Calculations on CdZn$_{4}$Se$_{5}$ (space group I$\bar{4}$m2, No. 119) with DFT (PBEsol) yield a formation energy of -0.64 eV per atom.
Calculations on HfPtS$_{2}$Se$_{2}$ (space group Imm2, No. 44) with DFT (PBE) yield an elastic Debye temperature of 190.9 K.
Measurements on TiSe2 (hexagonal, P-3m1) at ambient pressure find a density of 5.26 g/cm³. Measurements on TiSe2 (octahedral, P-3m1) at ambient pressure find a = 3.535, c = 6.004 Å. With PBE+D3(BJ), we obtain for 1T-TiSe$_{2}$ (at 2 GPa) a lattice constant a of 3.446 Å, a lattice constant c of 5.737 Å, a density of 5.793 g/cm³, a mean distance to the nearest neighbour of 2.528 Å, a shortest distance from Ti to its first shell of neighbours of 2.528 Å and a longest distance from Ti to its first shell of neighbours of 2.528 Å.
With optB88-vdW, we obtain for AlB$_{2}$N$_{3}$ (space group Cmc2$_{1}$, No. 36) (at 12 GPa) a volume of 7.0 Å³ per atom.
Calculations on Cd4Hg2S3Se3 (space group P3m1) with DFT (r2SCAN) yield a formation energy of -0.58 eV per atom.
Experiment gives unstrained ZnSiO3 (C2/c) a volume of 11.05 Å³/atom (diffraction). Calculations on ZnSiO3 (space group C2/m) (-0.75% uniaxial strain along [010]) with PW91 yield a volume of 9.8 Å³ per atom.
Calculations on MnFe (space group Pm-3m) (-1.5% uniaxial strain along [111]) with WC yield a net magnetic moment of 1.49 μB per atom.
Calculations on SnSi$_{7}$ (space group R3m, No. 160) with DFT (PBEsol) yield a density of 3.027 g/cm³, a mean distance to the nearest neighbour of 2.374 Å, a lattice constant a of 3.932 Å, a lattice constant c of 38.74 Å and a mean distance from the Sn site to its 4 nearest neighbours of 2.522 Å.